{"compound": "C4F6", "space_group": "R-3m", "system": "at 6 GPa", "method": "LDA", "effective mass of electrons [m₀]": 3.10}
{"compound": "tetragonal CaSrSe4", "space_group": "P4/nbm", "method": "revTPSS", "effective mass of electrons [m₀]": 0.40}
{"compound": "Ag2ZnGa2S5", "space_group": "Cm", "method": "PBEsol", "effective mass of electrons [m₀]": 0.12}
{"compound": "tetragonal CuBaTeF", "space_group": "P4/nmm", "system": "in the BaCuSeF lattice", "method": "LDA", "effective mass of electrons [m₀]": 0.33}
{"compound": "monoclinic C8H8I4", "space_group": "P2_1/c", "system": "in the C8H8Br4 lattice", "method": "r2SCAN+rVV10+SOC", "effective mass of electrons [m₀]": 1.30}
{"compound": "Mg2MoO5", "space_group": "Cmcm", "method": "r²SCAN", "effective mass of electrons [m₀]": 1.39}
{"compound": "monoclinic TiZrK2O6", "space_group": "Cm", "system": "+0.8% axial strain in the [100] direction", "method": "PBEsol", "effective mass of electrons [m₀]": 1.40}
{"compound": "Mg2YSbO6", "space_group": "R3", "method": "rSCAN", "effective mass of electrons [m₀]": 0.46}
{"compound": "tetragonal In2Sc2Al3N7", "space_group": "I4/mmm", "system": "+0.75% biaxial strain parallel to (001)", "method": "PBEsol", "effective mass of electrons [m₀]": 0.29}
{"compound": "tetragonal Mg4HgS5", "space_group": "I-4", "system": "uniaxial ε_[110] = +4.5%, ε_⊥ = 0", "method": "HSE06", "effective mass of electrons [m₀]": 0.28}
{"compound": "orthorhombic CaHF", "space_group": "Pmmn", "method": "vdW-DF-C09", "effective mass of electrons [m₀]": 0.71}
{"compound": "α-Ga2O3", "method": "rSCAN", "effective mass of electrons [m₀]": 0.24, "experimental value": "Ga2O3 (alpha (corundum, rhombohedral), R-3c): electron mass = 0.297 m_e (film, in the basal plane, infrared ellipsometry)"}
{"compound": "monoclinic C10H2I2O2S2", "space_group": "P2_1/c", "system": "P = 6 GPa", "method": "HSE06+D3(BJ)", "effective mass of electrons [m₀]": 1.51}
{"compound": "orthorhombic C5H3I2N", "space_group": "Fmm2", "system": "uniaxial ε_[100] = +1.5%, ε_⊥ = 0", "method": "rVV10", "effective mass of electrons [m₀]": 0.86}
{"compound": "monoclinic C12H8AgN5O3", "space_group": "C2", "system": "P = 2 GPa", "method": "r2SCAN+D3(BJ)-ATM", "effective mass of electrons [m₀]": 2.01}
{"compound": "tetragonal SiS2", "space_group": "I-42d", "system": "P = 6 GPa", "method": "LDA", "effective mass of electrons [m₀]": 0.39}
{"compound": "tetragonal Y2SiWO8", "space_group": "I-4", "method": "mBJ", "effective mass of electrons [m₀]": 2.38}
{"compound": "rhombohedral MgGeO3", "space_group": "R3", "system": "(0001)-plane biaxial strain: -3.6%, cell clamped out of plane", "method": "PBEsol", "effective mass of electrons [m₀]": 0.35}
{"compound": "Bi2Te3", "space_group": "P-3m1", "system": "-1% biaxial strain in the (0001) plane", "method": "LDA", "effective mass of electrons [m₀]": 0.10, "experimental value": "unstrained Bi2Te3 (tetradymite, R-3m): electron mass = 0.58 m_e (density-of-states)"}
{"compound": "rhombohedral PbNiH6", "space_group": "R-3m", "method": "PBEsol", "effective mass of electrons [m₀]": 0.27}
{"compound": "monoclinic HfS3", "space_group": "P2_1/m", "system": "+1.5% axial strain in the [100] direction", "method": "GLLB-SC", "effective mass of electrons [m₀]": 0.62}
{"compound": "rhombohedral PtZnLa2O6", "space_group": "R-3", "method": "TM", "effective mass of electrons [m₀]": 1.30}
{"compound": "monoclinic BiAg2SbO4", "space_group": "C2", "method": "r²SCAN", "effective mass of electrons [m₀]": 0.72}
{"compound": "cubic SnRhTiLi", "space_group": "F-43m", "method": "MGGAC", "effective mass of electrons [m₀]": 0.97}
{"compound": "monoclinic Sn2Ge2SeTe3", "space_group": "Cm", "method": "PBEsol", "remark": "doubtful: the gap is so narrow that the bands may be inverted", "effective mass of electrons [m₀]": 0.13}
{"compound": "KAg2AsCl6", "space_group": "R-3", "method": "r²SCAN", "effective mass of electrons [m₀]": 1.17}
{"compound": "MnB2SiO6", "space_group": "R-3", "method": "r²SCAN", "effective mass of electrons [m₀]": 2.72}
{"compound": "cubic CaBa2SeO6", "space_group": "Fm-3m", "method": "PBEsol", "effective mass of electrons [m₀]": 0.51}
{"compound": "orthorhombic TaY3O7", "space_group": "Cmcm", "system": "-3% biaxial strain parallel to (010)", "method": "PBEsol", "remark": "doubtful", "effective mass of electrons [m₀]": 1.17}
{"compound": "rhombohedral KHBr2", "space_group": "R-3m", "method": "HISS", "effective mass of electrons [m₀]": 0.44}
{"compound": "Mg2Zn3S2Se3", "space_group": "Imm2", "system": "+2% biaxial strain in the (010) plane", "method": "PBEsol", "effective mass of electrons [m₀]": 0.15}
{"compound": "monoclinic Ac4SiGeI4", "space_group": "P2/m", "method": "rev-vdW-DF2", "remark": "doubtful", "effective mass of electrons [m₀]": 0.32}